DFT results

At the HSE06 level, HfZr3Sb2P2 (No. 156) shows a calculated band gap of 0.00 eV. At the HSE06 level, a (11-20)-oriented surface of LaAgSeTe (No. 166) (7.1 Å film) shows a calculated band gap of 2.07 eV. At the rVV10 level, a (110) slab of TiAuZn2 (about 9 Å thick) shows a calculated band gap of 0.00 eV. According to HSE06, a (100)-oriented surface of VCr5 (No. 65) (12.0 Å film) has a calculated band gap of 0.00 eV. When MoO3 (Pnma) is measured, the optical gap is 3.05 eV. According to HSE06, MoO3 (No. 9) has a calculated band gap of 3.14 eV. At the HISS level, a (001)-oriented surface of MgRh2Si (No. 63) (17.5 Å film) shows a calculated band gap of 0.00 eV. According to LDA, CaMgSn2O6 (R3) has a calculated band gap of 2.77 eV. At the HSE06 level, MgPtGa3 (I4mm) shows a calculated band gap of 0.00 eV. According to HSE06, CoPt3Al4 (No. 146) has a calculated band gap of 0.00 eV. When bulk Cu2CdGeS4 (orthorhombic wurtzite-like, Pmn21) is measured, the band gap is 2.05 eV (quoted from earlier experiment). At the HSE06 level, a (100)-oriented surface of Cu2CdGeS4 (No. 121) (5.5 Å film) shows a calculated band gap of 1.70 eV. According to HISS, a (001)-oriented surface of IrPdSi2 (No. 11) (12.1 Å film) has a calculated band gap of 0.00 eV. In experiments on CuTa2O6 (phase not stated), the band gap is 2.4 eV. According to SCAN0, CuTa2O6 (No. 2) (remark: doubtful: the cells may differ in a second way, such as a distortion that only some of them made, so their differences needn't come from the stated change) has a calculated band gap of 5.23 eV. In experiments on HfO2 (phase not stated), the band gap is 5.8 eV (approximate). According to HSE06, cotunnite HfO2 (No. 62) has a calculated band gap of 5.01 eV. According to PBEsol, a (10-10)-oriented surface of Sc2ZrO (No. 194) (13.6 Å film) has a calculated band gap of 0.00 eV. According to PBEsol, a (100)-oriented surface of Gd2BiO2 (No. 139) (5.8 Å film) has a calculated band gap of 0.00 eV. According to PBEsol, CuPd5AuSn (No. 38) has a calculated band gap of 0.00 eV. At the r2SCAN level, a (100)-oriented surface of HfNiSi2 (No. 129) (14.6 Å film) shows a calculated band gap of 0.00 eV. According to HSE03, a (110)-oriented surface of ordered Sn0.2Ge0.4Si0.4 (No. 12) (8.0 Å film, hydrogen-capped) has a calculated band gap of 1.98 eV. Experimentally, bulk Te (hexagonal, P3121) has a band gap of 0.33 eV. At the PBEsol level, a (0001)-oriented surface of Te (No. 152) (7.9 Å film) shows a calculated band gap of 0.00 eV. In experiments on CuSe2 (Pa-3), the band gap is 0 eV (a metal, no gap). At the LDA level, CuSe2 (P63/mmc) shows a calculated band gap of 0.00 eV. According to PBEsol+DMFT, VSnO4 (I41md) has a calculated band gap of 0.47 eV. According to HSE06, Ti3W5O16 (No. 1) has a calculated band gap of 0.47 eV. According to HSE12, Al3Pt2 (P-3m1) has a calculated band gap of 0.00 eV. At the HSEsol level, a 2D sheet of ordered W0.5Mo0.5O3 (No. 6) (2 layers) shows a calculated band gap of 1.90 eV.